{"formula": "BeCdSe2", "sg": "P-4m2", "xc": "MACE-MPA-0 (machine-learned potential)", "formation energy [eV per atom]": -0.63}
{"formula": "CrP", "sg": "Cmcm", "lab value": "CrP (Pnma): formation enthalpy -106.7 kJ/mol (298 K)", "xc": "SCAN+rVV10", "formation energy [eV per atom]": -0.15}
{"formula": "intermetallic RuRh3", "sg": "Pmmm", "xc": "HSE", "remark": "doubtful: it includes the strain energy of another functional's geometry", "formation energy [eV per atom]": 0.02}
{"formula": "Sr4Cd4SiGe3", "sg": "I4mm", "xc": "HSE", "formation energy [eV per atom]": -0.45}
{"formula": "Pb4CdSnSe6 (lead cadmium tin selenide)", "sg": "P-3m1", "xc": "r²SCAN", "formation energy [eV per atom]": -0.63}
{"formula": "PbSbO2F", "sg": "P21/m", "xc": "MS-PBEl", "remark": "doubtful: it includes the strain energy of another functional's geometry", "formation energy [eV per atom]": -1.47}
{"formula": "lanthanum vanadate", "sg": "I41/a", "case": "I41/a before relaxation", "xc": "GGA-PBEsol", "formation energy [eV per atom]": -3.10}
{"formula": "Tl2Ga2AlSb5 (thallium gallium aluminum antimonide)", "sg": "R3m", "xc": "PET-OMAD-S (machine-learned potential)", "formation energy [eV per atom]": 0.02}
{"formula": "2H-ScCuO2", "sg": "P63/mmc", "xc": "MS0", "formation energy [eV per atom]": -2.55}
{"formula": "intermetallic SrMgAl4", "sg": "P6/mmm", "xc": "vdW-DF-cx", "formation energy [eV per atom]": -0.19}
{"formula": "silver aluminum sulfide", "sg": "C2/c", "xc": "HSE", "remark": "doubtful: it relaxed to a cell whose proportions differ from the given one's by over 8%", "formation energy [eV per atom]": -0.80}
{"formula": "GaAl3As2PSb", "sg": "Pm", "xc": "HSE", "formation energy [eV per atom]": -0.48}
{"formula": "PtPdS4 (platinum palladium sulfide)", "sg": "P21/c", "xc": "TM", "remark": "doubtful: it includes the strain energy of another functional's geometry", "formation energy [eV per atom]": -0.29}
{"formula": "intermetallic CaScPt2Ga2", "sg": "P-3m1", "xc": "HSE", "remark": "doubtful: it includes the strain energy of another functional's geometry", "formation energy [eV per atom]": -1.08}
{"formula": "Au2HgGeTe4", "sg": "I-42m", "xc": "SevenNet-0 (machine-learned potential)", "formation energy [eV per atom]": -0.16}
{"formula": "K2Ag2TiS4 (potassium silver titanium sulfide)", "sg": "C222", "xc": "r2SCAN+rVV10", "remark": "doubtful: it includes the strain energy of another functional's geometry", "formation energy [eV per atom]": -1.17}
{"formula": "Zn5Si (zinc silicide)", "sg": "P-62m", "xc": "LDA", "remark": "doubtful: it includes the strain energy of another functional's geometry", "formation energy [eV per atom]": 0.16}
{"formula": "Y3Ru2Au", "sg": "P4/mmm", "xc": "HSE", "formation energy [eV per atom]": -0.64}
{"formula": "matlockite PbFCl", "lab value": "formation enthalpy -534.7 kJ/mol (298 K)", "xc": "LDA+SOC", "remark": "doubtful: it includes the strain energy of another functional's geometry", "formation energy [eV per atom]": -1.94}
{"formula": "intermetallic Sc2AuZn", "sg": "P4/mmm", "xc": "MACE-MPA-0 (machine-learned potential)", "formation energy [eV per atom]": -0.60}
{"formula": "A15 trivanadium silicide", "sg": "Pm-3n", "lab value": "formation enthalpy -150.62 kJ/mol (298 K)", "xc": "LDA", "formation energy [eV per atom]": -0.51}
{"formula": "platinum monogermanide", "sg": "P213", "lab value": "PtGe (Pnma): formation enthalpy -90.79 kJ/mol (direct synthesis calorimetry)", "xc": "GGA-PBEsol", "formation energy [eV per atom]": -0.33}
{"formula": "CaAg4P2 (calcium silver phosphide)", "sg": "Cmmm", "xc": "r²SCAN", "formation energy [eV per atom]": -0.35}
{"formula": "Hf3TiCN3", "sg": "P4/mmm", "xc": "HSE", "formation energy [eV per atom]": -1.61}